DFT results

Crystal; Space group; System; Method; Remark; Result; observed
Ba5LaIr4O18; No. 1; -; r²SCAN; -; "ρ 7.78 g/cm3; energy of cohesion 5.31 eV/atom"; -
Co3Ru4; No. 166; -; r²SCAN; the magnetic order is undecided; net magnetization 0.2 μB per atom; -
ScMoGe; No. 139; -; r²SCAN; -; mean atomic volume 18 Å^3/atom; -
SnGe7; No. 215; -; r²SCAN; -; "G 48 GPa; Young's modulus of elasticity 115 GPa"; -
MgGeO3; No. 61; -; r²SCAN; -; theoretical band gap 3.8 eV; optical gap = 5.68 eV (polycrystal, 295 K, diffuse reflectance)
Sc4AlN3 (10-10); No. 194; -; r²SCAN; -; electron work function 3.0 eV; -
ZrFeSi; No. 62; -; r2SCAN+rVV10; -; net magnetization 0.7 μB per atom; -
Mg8Zn8Si16BiAs31; No. 1; -; HSEsol; -; heat of formation -0.3 eV/atom; -
BaO; No. 216; -; r²SCAN; -; heat of formation -2.7 eV/atom; BaO (rock-salt, Fm-3m): formation enthalpy = -133.4 kcal/mol (298 K)
Cu2InGaS4; I-42m; -; r²SCAN; -; "G 32 GPa; Young's modulus of elasticity 86 GPa"; -
Ba3MgSn3; No. 12; -; r2SCAN+rVV10; -; K0 33 GPa; -
mullite-type Bi2Ga4O9; -; -; G0W0@r2SCAN, before the exciton; -; theoretical G0W0 band gap without excitonic effects 4.94 eV; -
Fe7Pt6; R-3m; double counting: fixed, kelvin: 600; r2SCAN+DMFT at 600 K with a fixed double counting; -; relative DMFT spectral weight of the magnetic ions at the poorer gap edge (taken as 0 for no gap or a gap set by a wide band) 0.00 %; -
LiMo2O4; No. 74; neutral vacant Mo site (Va(Mo)), Mo-rich regime; r2SCAN+U; -; ΔEf 2.2 eV; -
Y2MgGe2; P4/mbm; (301) surface; GGA-PBEsol; -; electron work function 3.6 eV; -
TiO2; No. 227; -; r²SCAN; -; net magnetization 0.0 μB per atom; -